Simulation summary

Q: What does LDA give for spinel CdAl2O4?
A: The average volume per atom is 10.2 Å³ per atom.

Q: What does PBEsol give for tungsten telluride (W3Te4) (space group R-3, no. 148)?
A: The average volume per atom is 24.9 Å³ per atom.

Q: What does TM give for the Mn-Co-Cu-Ni compound MnCoCuNi (space group Pmmm, no. 47)?
A: The average volume per atom is 11.2 Å³ per atom.

Q: What does rigid-ion Morse (force field) give for magnesium nickel oxide (Mg4NiO5) (space group C2/m, no. 12)?
A: The average volume per atom is 9.5 Å³ per atom.

Q: What does PBEsol give for Ni3Al (space group P63/mmc)?
A: The average volume per atom is 10.9 Å³ per atom.

Q: What does LDA give for In3P2As (space group I-4m2, no. 119)?
A: The average volume per atom is 25.8 Å³ per atom.

Task: estimate the r²SCAN result for lithium niobium oxide (LiNb3O8) (space group P2_1/c, no. 14).
Answer: average volume per atom 11.5 Å³ per atom
Experimentally, it has a volume of 11.40 Å³/atom (diffraction).

Task: estimate the PBEsol result for the Mg-Sc-Ni compound MgSc5Ni6 (space group Immm, no. 71).
Answer: average volume per atom 15.0 Å³ per atom

Q: What does r²SCAN give for the La-Y-Co compound LaYCo2 (space group Amm2, no. 38)?
A: The average volume per atom is 21.4 Å³ per atom.

Q: What does SevenNet-l3i5 (machine-learned potential) give for AgTaO3 (space group Pm-3m)?
A: The average volume per atom is 12.8 Å³ per atom.
In experiments on AgTaO3 (R3c), the volume is 12.10 Å³/atom (diffraction).

Q: What does SevenNet-l3i5 (machine-learned potential) give for the Ti-Ir-Cu compound Ti4IrCu (space group P4/mmm, no. 123)?
A: The average volume per atom is 15.7 Å³ per atom.

Q: What does SevenNet-l3i5 (machine-learned potential) give for In2MnHf2S6 (space group C2/m)?
A: The average volume per atom is 24.1 Å³ per atom.